DFT results

| compound | space group | case | method | remark | result | experiment |
|---|---|---|---|---|---|---|
| orthorhombic CHfN₃Zr₃ | Pmmm, orthorhombic | Mo_Hf center, substituted fraction x = 1/4 | DFT (r2SCAN) | - | electronic density of states near the Fermi level (within about 0.4 eV) 0.258 states/eV per atom | - |
| trigonal MoS₂Se₂Ti | P3m1, trigonal | As_S center (next to 3 Mo), with 25% arsenic | GFN1-xTB (tight binding) | - | electronic density of states near the Fermi level (within about 0.4 eV) 0.725 states/eV per atom | - |
| alpha-cobalt metal | P6₃/mmc, hexagonal | biaxially strained by -3% in the (0001) plane | DFT (r2SCAN) | - | electronic density of states near the Fermi level (within about 0.4 eV) 0.867 states/eV per atom; spin polarization near the Fermi level -72.42 %; largest local spin magnetic moment μ_spin 1.813 Bohr magnetons | unstrained Co (P63/mmc): ordered moment = 1.71 μB (powder, for Co) |
| trigonal PtSeTe | P3m1, trigonal | - | r2SCAN+rVV10 | - | electronic density of states near the Fermi level (within about 0.4 eV) 0.297 states/eV per atom | - |
| monoclinic CN₄Nb₂Ti₃ | Cm, monoclinic | - | rVV10 | - | electronic density of states near the Fermi level (within about 0.4 eV) 0.407 states/eV per atom | - |
| trigonal C₂GeSi₂Sn | P3m1, trigonal | Ga_Si center (next to 4 Ge), with 8.33% gallium | DFT (PBEsol) | - | electronic density of states near the Fermi level (within about 0.4 eV) 0.144 states/eV per atom | - |
| rhombohedral GeSi₇ | R3, rhombohedral | As_Ge center, substituted fraction x = 1/4 | DFT (PBEsol) | - | electronic density of states near the Fermi level (within about 0.4 eV) 0.187 states/eV per atom | - |
| hexagonal MoS₄Zr | P-6m2, hexagonal | - | DFT (PBE) | doubtful: the average over energy may be far from the value at the Fermi level itself, and can even change the other way | electronic density of states near the Fermi level (within about 0.4 eV) 0.182 states/eV per atom | - |
| hexagonal Ag₅Sr₂Zn₅ | P6mm, hexagonal | - | DFT (r2SCAN) | doubtful | electronic density of states near the Fermi level (within about 0.4 eV) 0.459 states/eV per atom | - |
| trigonal niobium disilicide (NbSi₂) | P3₁12, trigonal | Mo_Nb center, substituted fraction x = 1/9 | DFT (r2SCAN) | - | electronic density of states near the Fermi level (within about 0.4 eV) 0.298 states/eV per atom | - |
| hexagonal AsW | P6₃mc, hexagonal | (10-10) face, d_slab = 5.2 Å | r2SCAN+rVV10 | - | electronic density of states near the Fermi level (within about 0.4 eV) 0.638 states/eV per atom | - |
| tetragonal BaO₆SrTa₂ | P4/mmm, tetragonal | V_O⁰ center (site 3 of 3), 30-atom supercell | DFT (r2SCAN) | - | electronic density of states near the Fermi level (within about 0.4 eV) 0.243 states/eV per atom | - |